Simulation summary

Compound	Space group	Case	Theory	Remark	Result	measured
YGaN2	P-3m1	-	r²SCAN	-	volume 12 Å³ per atom	-
orthorhombic ordered Rb<sub>0.5</sub>K<sub>0.5</sub>CO	Cmcm, no. 63	under uniaxial strain of +1.5% in the [010] direction	HSE06	doubtful	direction-averaged hole mass m<sub>h</sub> (harmonic mean) 2.767 m_0	-
tetradymite (Bi2Te2S)	R-3m	-	HSE06+D3	-	volume 31 Å³ per atom	volume 32.48 Å³/atom (diffraction)
triclinic C<sub>9</sub>H<sub>7</sub>P<sub>3</sub>	P-1, no. 2	(001) biaxial strain, ε = +2%	rVV10	-	volume 13 Å³ per atom	-
rhombohedral In<sub>4</sub>BNP<sub>4</sub>	R3m, no. 160	under uniaxial strain of -1.2% in the [0001] direction	r²SCAN	-	average lateral strain 0.337 %	-
FrCrF6	R-3m	spins ferromagnetic	r²SCAN	-	volume 18 Å³ per atom	-
Al2NP	R3m	-	r²SCAN+D3(BJ)	-	reflectance at 589 nm 22.83 %; refractive index at a wavelength of 589 nm 2.828; extinction coefficient at 589 nm 0.081; refractive index at a wavelength of 193 nm 2.554; extinction coefficient at 193 nm 2.459	-
triclinic C<sub>6</sub>H<sub>8</sub>O<sub>4</sub>	P1, no. 1	at 4 gigapascals	rMGGAC	-	calculated direct gap E<sub>g</sub>,dir 3.771 eV	-
tetragonal Ta<sub>4</sub>N<sub>5</sub>	I4/m, no. 87	under uniaxial strain of -1.5% in the [100] direction	CHGNet 0.3.0 (machine-learned potential)	-	strain energy 1.084 meV atom⁻¹; longitudinal stress in uniaxial tension (+) or compression (−) -2.042 GPa	-
tetragonal Pb<sub>2</sub>AgLiTe<sub>2</sub>F<sub>2</sub>	P-4m2, no. 115	-	PET-MAD-S 1.6 (machine-learned potential)	-	Hill-averaged shear modulus G<sub>H</sub> 13.34 GPa; isotropic Young's modulus in the Voigt–Reuss–Hill (VRH) scheme 36.56 GPa; single-crystal elastic constant C11 80.48 GPa; single-crystal elastic constant C12 32.66 GPa; single-crystal elastic constant C13 36.52 GPa; single-crystal elastic constant C33 56.24 GPa	-
As2Br2MoW	P3m1	(0001) plane strained biaxially by -2%	PET-MAD-S 1.6+D3(BJ) (machine-learned potential)	-	strain energy 11.95 meV atom⁻¹; ⟨σ<sub>∥</sub>⟩ (tension positive) -4.797 GPa	-
PbSn4HgSe6	P2/m	+3% biaxial strain in the (010) plane, other dimensions held	r²SCAN	-	⟨d<sub>NN</sub>⟩ 2.966 angstrom; minimum distance from Pb to its nearest neighbors 3.085 angstrom; maximum distance from Pb to its first-shell neighbors 3.146 angstrom	-
monoclinic In<sub>2</sub>Ag<sub>2</sub>Au<sub>7</sub>	C2/m, no. 12	under uniaxial strain of +1% in the [001] direction	MACE-MPA-0 (machine-learned potential)	-	volume 20 Å³ per atom	-
tetragonal NbSbTe	P4/nmm, no. 129	-	LDA	-	volume 23 Å³ per atom	-
rock-salt ZnPo	-	-	HSE06	-	calculated E<sub>gap</sub> 0.0 eV	-
tetragonal Au<sub>6</sub>PtAg	I4/mmm, no. 139	(110) biaxial strain, ε = +0.75%	GGA-PBEsol	-	⟨σ<sub>∥</sub>⟩ (tension positive) 0.940 GPa	-
hexagonal Co<sub>3</sub>Rh	P-6m2, no. 187	under uniaxial strain of +1% in the [0001] direction	GGA-PBEsol	-	unit-cell edge length a 2.548 angstrom; unit cell dimension c 8.153 angstrom; ρ<sub>calc</sub> 10.14 g/cm^3; ⟨d<sub>NN</sub>⟩ 2.469 angstrom; minimum distance from Rh to its nearest neighbors 2.548 angstrom; maximum distance from Rh to its first-shell neighbors 2.585 angstrom	-
Ge3Si3N8	R3	-	GGA-PBEsol	-	formation enthalpy -0.6 eV atom⁻¹	-
orthorhombic HfSiO<sub>4</sub>	Cmmm, no. 65	(010) biaxial strain, ε = +2.4%	GGA-PBEsol	-	effective mass of electrons 0.46 m_0	-
trigonal Mn<sub>2</sub>HfSr<sub>3</sub>O<sub>9</sub>	P-3m1, no. 164	-	PBEsol+U	-	net spin moment 0.0 μB/atom	-
LiLa2RuO6	P21/c	+2.4% biaxial strain in the (001) plane	WC	-	maximum site-projected spin moment 1.803 Bohr magnetons	unstrained LiLa2RuO6 (P21/c): ordered moment 2.2 μB (powder, for Ru, neutron diffraction)
tetragonal In<sub>2</sub>Fe<sub>6</sub>N	P4/mmm, no. 123	-	r²SCAN	doubtful	formation enthalpy 0.1 eV atom⁻¹	-
monoclinic SnHfS<sub>4</sub>	C2/m, no. 12	-	rev-vdW-DF2	-	electronic density of states near the Fermi level (within about 0.2 eV) 0.095 states/eV per atom	-
rhombohedral ordered Mg<sub>0.25</sub>Cd<sub>0.75</sub>S<sub>0.5</sub>Se<sub>0.5</sub>	R3m, no. 160	-	SCAN+rVV10	-	direction-averaged hole mass m<sub>h</sub> (harmonic mean) 0.361 m_0	-
C4H6S4	P21/c	-	PBEsol+D3(BJ)	doubtful: it includes the strain energy of another functional's geometry	formation enthalpy 0.0 eV atom⁻¹	-
cubic NiSr<sub>2</sub>O<sub>4</sub>	Fd-3m, no. 227	-	GGA-PBEsol	-	unit-cell edge length a 9.455 angstrom; ρ<sub>calc</sub> 4.682 g/cm^3; ⟨d<sub>NN</sub>⟩ 2.031 angstrom	-
rhombohedral InScS<sub>2</sub>	R3m, no. 160	at 1 gigapascals	r²SCAN	-	calculated direct gap E<sub>g</sub>,dir 1.707 eV	-
trigonal In<sub>3</sub>Cu<sub>5</sub>Ni<sub>4</sub>	P3m1, no. 156	-	MACE-MPA-0 (machine-learned potential)	-	volume 14 Å³ per atom	-
tetragonal RuMnGdGe<sub>2</sub>	I-4m2, no. 119	-	MACE-MPA-0 (machine-learned potential)	not the ground state	Hill-averaged shear modulus G<sub>H</sub> 56.74 GPa; isotropic Young's modulus in the Voigt–Reuss–Hill (VRH) scheme 148.1 GPa; single-crystal elastic constant C11 171.5 GPa; single-crystal elastic constant C12 101.4 GPa; single-crystal elastic constant C13 102.0 GPa; single-crystal elastic constant C33 188.4 GPa	-
orthorhombic Sn<sub>2</sub>CdPbTeSe<sub>3</sub>	Fmmm, no. 69	-	GGA-PBEsol	-	volume 27 Å³ per atom	-
tetragonal Mg<sub>2</sub>SnZn<sub>2</sub>Se<sub>5</sub>	I4mm, no. 107	-	HSE06	doubtful: it includes the strain energy of another functional's geometry	formation enthalpy -0.8 eV atom⁻¹	-
monoclinic In<sub>4</sub>BAs<sub>3</sub>Sb<sub>2</sub>	Cm, no. 8	lattice parameters set to Ga<sub>4</sub>BAs<sub>3</sub>Sb<sub>2</sub> values	r²SCAN	-	⟨d<sub>NN</sub>⟩ 2.338 angstrom; average distance from the In site to its 4 nearest neighbors 2.544 angstrom	-